Simulation summary

r2SCAN+rVV10 predicts that trigonal SrMnWO6 (P312) has a calculated energy gap of 2.48 eV.

r²SCAN predicts that tetragonal YFe2Ge2 (I4/mmm) (remark: doubtful: it relaxed to a cell whose proportions differ from the given one's by over 8%) has a calculated energy gap of 0.00 eV. Measurements on it find a band gap of 0 eV (a metal, no gap).

HISS predicts that C40 TiSi2 ((10-10) biaxial strain, ε = -2%) has a calculated energy gap of 0.00 eV. Experimentally, unstrained TiSi2 (ε) has a band gap of 0 eV (metallic, no gap).

GLLB-SC predicts that monoclinic SO3 (P21/c) (uniaxial [001] strain of +2%, laterally clamped) has a calculated energy gap of 8.94 eV.

HISS gives monoclinic C2As2F12N2Te4 (P21/c) (at p = 3 GPa) a calculated energy gap of 2.04 eV.

HSE06 predicts that monoclinic ordered Al0.5Ga0.5B2 (C2/m) has a calculated energy gap of 0.00 eV.

HSE06 predicts that hexagonal TiC (P63/mmc) (at p = 2 GPa) has a calculated energy gap of 0.00 eV.

HSE06 predicts that Rh4Ni (R-3m) has a calculated energy gap of 0.00 eV.

HSE06 gives tetragonal PdAgSn (P4/nmm) a calculated energy gap of 0.00 eV.

vdW-DF-C09 predicts that hexagonal SrPt2Zn3 (P6/mmm) has a calculated energy gap of 0.00 eV.

HSE06 gives monoclinic SrCaPd2Sn4Si2 (C2) a calculated energy gap of 0.00 eV.

HSE06 predicts that CaAu4In2 (I4/mmm) (-3% biaxial strain in the (100) plane) has a calculated energy gap of 0.00 eV.

HSE06 predicts that Al3BiTe2 (I4/mmm) (on the lattice of In3BiTe2) has a calculated energy gap of 0.00 eV.

r2SCAN0 gives tetragonal LaLuAl2O6 (P4/mmm) a calculated energy gap of 5.84 eV.

HSE06 predicts that Cd3SbCl3 (Pm-3m) (on the lattice of Cd3SbBr3) (remark: doubtful) has a calculated energy gap of 0.23 eV.

r²SCAN gives KYIn2Cl6 (R3) (R3 order with 60% unlike pairs) (remark: doubtful: a label or description may not fit the structure that was computed) a calculated energy gap of 3.66 eV.